Simulation summary

compound; symmetry; case; functional; remark; calculated smallest direct gap [eV]; observed
ZnTe; -; +3% axial strain in the [111] direction; PW91; -; 1.109; unstrained ZnTe (F-43m): band gap = 2.26 eV
rock-salt MgSe; -; -; GW (G₀W₀@PBE); -; 3.890; MgSe (zinc blende, F-43m): band gap = 4.05 eV (300 K)
2H-SnS2; P-3m1; -0.5% biaxial strain in the (0001) plane; r2SCAN0; -; 3.658; unstrained SnS2 (CdI2 type, P-3m1): smallest direct gap = 2.88 eV (single crystal, forbidden direct transitions, optical absorption)
Al2InAs2Sb; I-4m2, no. 119; -; GW (G₀W₀@PBE); -; 1.384; -
tetragonal PbTiO3; P4mm; +2.4% biaxial strain in the (001) plane; hybrid DFT (HSE06); -; 3.110; -
GaInN2; P-4m2, no. 115; -; GW (G₀W₀@PBE); -; 0.896; In0.5Ga0.5N (alloy, wurtzite, P63mc): band gap = 1.75 eV (film, 295 K, optical absorption)
O3-CoLiO2; -; -; GLLB-SC; -; 2.593; -
cubic K3Sb; Fm-3m; -; GW (G₀W₀@PBEsol); -; 1.502; band gap = 1.4 eV (cubic, p-type)
La2Se2S; P-3m1, no. 164; -; HSE06@PBE; -; 2.761; -
Mg2CaAs2; P-3m1, no. 164; at 3 GPa; HSE06@PBE; -; 2.663; -
cubic TaKO3; -; under biaxial strain of +2% in the (001) plane, other dimensions fixed; HSE06@PBE; -; 4.441; unstrained TaKO3 (Pm-3m): smallest direct gap = 4.35 eV (single crystal, spectroscopic ellipsometry)
Li2O; Fm-3m; -1% biaxial strain in the (001) plane; mBJ; -; 7.640; -
zinc-blende BP; F-43m, no. 216; +0.75% equibiaxial strain in (110); GW (G₀W₀@PBE); -; 4.167; BP (F-43m): smallest direct gap = 4.25 eV (film, photo- and electroreflectance)
NaHF2; R-3m, no. 166; at 6 GPa; PBE0; -; 10.60; -
Li2ZnGe; F-43m; -; DFT-LDA; doubtful: the gap is so narrow that the bands may be crossed or inverted; 0.752; -
AlInP2; P3m1, no. 156; -4.5% equibiaxial strain in (0001); DFT (PBE); -; 1.188; Al0.5In0.5P (alloy, F-43m): smallest direct gap = 2.69 eV (film, 5 K)
AlIn3P4; P-4m2, no. 115; -; HSE06@PBE; -; 1.887; AlIn3P4 (alloy, P63mc): band gap = 2.05 eV (nanostructure, 300 K, cathodoluminescence)
GaAs; -; at 1 GPa; DFT (r2SCAN); -; 1.044; GaAs (zincblende, F-43m) at ambient pressure: band gap = 1.42 eV (300 K, spectroscopic ellipsometry)
Sr2AsI; R-3m, no. 166; -; HSE06@PBE; -; 2.286; -
rutile MgF2; -; +1% axial strain in the [001] direction; hybrid DFT (HSE06); -; 9.282; unstrained MgF2 (P42/mnm): band gap = 12.4 eV (reflectance)
LaOCl; P4/nmm, no. 129; at 4.5 GPa; GW (G₀W₀@PBEsol); -; 6.241; -
defect chalcopyrite CdGa2S4; I-4; at 6 GPa; DFT-LDA; -; 2.221; CdGa2S4 (thiogallate, I-4) at ambient pressure: smallest direct gap = 3.25 eV (300 K, forbidden transition, optical)
rock-salt LiCl; Fm-3m, no. 225; -; GW (G₀W₀@PBE); -; 9.204; band gap = 9.5 eV (approximate, exciton absorption not clearly separated, optical absorption)
rutile SnO2; P42/mnm; at 12 GPa; HSE06@PBE; -; 3.381; SnO2 (P42/mnm): band gap = 3.6 eV (n-type)